First-principles data

compound; space group; system; observed; functional; remark; result
β-quartz BeF2; -; Sb on the Be site, 1 in every 9 substituted; -; HSE06@PBE; -; "calculated widest gap near the Fermi level 3.041 eV; calculated gap between filled and empty levels 2.312 eV; net spin moment of the cell 1 μB; largest spin moment on one atom 0.351 μB"
delta-GaSe; P63mc; sheet, 1 layer; GaSe (P63mc): band gap 3.5 eV (film, 1 layer, 77 K, scanning tunnelling spectroscopy); PBE; -; calculated smallest direct gap 2.142 eV
C15b ZrNi5; -; neutral Ni vacancy (16-fold site), supercell size: 24 atoms; -; PBE; doubtful; "density of states within about 0.4 eV of the Fermi level 1.134 states/eV per atom; spin polarisation near the Fermi level -5.61 %"
trigonal NbMoS4; P-3m1, #164; -; -; r2SCAN+D3(BJ); doubtful; density of states within about 0.4 eV of the Fermi level 0.341 states/eV per atom
MoNbTe4; P-6m2; Al substituting for Mo, 1 in 4; -; rev-vdW-DF2; -; "lattice constant a 3.656 Å; lattice constant c 13.66 Å; mean distance from the doped site to its 6 nearest neighbours 2.803 Å; change in volume per atom 1.815 %"
CuIn2; C2/m; (010) surface, 3.5 Å film; -; PBE; -; surface energy 0.51 J/m2
WSSe; -; isolated sheet; -; rSCAN; doubtful; electron affinity 4.09 eV
orthorhombic BaSrCuO3; Pmmn, #59; -; -; vdW-DF2; doubtful; net moment 0.00 μB/atom